First-principles data

[r²SCAN] RbAgF3 (space group I4/mcm): volume = 16.5 Å³ per atom [lab value: volume = 16.94 Å³/atom (diffraction)]
[HSE06] MgSbAs (space group #24): calculated least direct gap = 1.41 eV
[rev-vdW-DF2] LiMgN (space group P4/nmm): formation energy = -0.60 eV per atom
[r2SCAN, of the electrons alone, at long wavelengths] Hf3HF11 (space group #1): refractive index = 1.676, birefringence = 0.125